DFT results

Formula	Space group	System	Functional	Remark	Result	experimental value
orthorhombic YScAlN3	Imm2	pressurized to 12 GPa	BLYP	-	direction-averaged hole mass m_h (harmonic mean) 0.405 m0	-
rhombohedral cesium germanium bromide	R3m	-1% (0001) biaxial strain	GGA-PBE	-	a 7.965 Å; crystallographic density D_x 3.841 g/cm3; mean NN distance 2.849 Å; minimum distance from Ge to its nearest neighbors 2.564 Å; maximum first-shell Ge–neighbour separation r_max 2.564 Å	unstrained CsGeBr3 (R3m): a = 7.905, c = 9.976 Å (powder X-ray diffraction)
2H-copper gallium oxide	P63/mmc	+3% (0001) biaxial strain	GGA-PBEsol	without LO-TO splitting	maximum zone-center phonon frequency (no LO-TO splitting) 736 1/cm	unstrained CuGaO2 (rhombohedral delafossite, R-3m): highest zone-centre phonon = 729 cm⁻¹ (Raman spectroscopy)
trigonal Cd3SeTe2	P3m1	-	rSCAN	-	ΔE_f -0.60 eV atom⁻¹	-
Pb2HfTiO6	P4mm	-	rSCAN	-	computed E_g (direct) 3.237 eV	-
orthorhombic SnGeSe2	Pmc21	-4.5% uniaxial strain parallel to [100]	rVV10	-	softest optical mode frequency at q = 0 (negative if unstable) 29.19 1/cm	-
Mo2S3Se	P3m1	-	PBE+D2	-	electron effective mass m* 0.57 m0	-
orthorhombic BiSc2N3	Immm	-	GGA-PBE	-	ΔE_f -0.88 eV atom⁻¹	-
tetragonal PbBi2ZrO6	I-42m	-	SevenNet-l3i5 (machine-learned potential)	-	softest optical mode frequency at q = 0 (negative if unstable) -258.9 1/cm	-
tetragonal TbEuNi2B8	I4/mmm	-	PBE+U	-	ΔE_f -0.48 eV atom⁻¹	-
monoclinic Fe2CoNiB4	Pm	-	GGA-PBEsol	-	N(E) within ~0.2 eV of E_F 0.526 states/eV per atom; spin polarisation in the vicinity of the Fermi level -59.47 %; largest local spin magnetic moment μ_spin 0.710 μB	-
orthorhombic Pd3Cu	Cmmm	-	GGA-PBE	doubtful	avg. Fermi velocity v_F 3.356 10⁵ m/s	-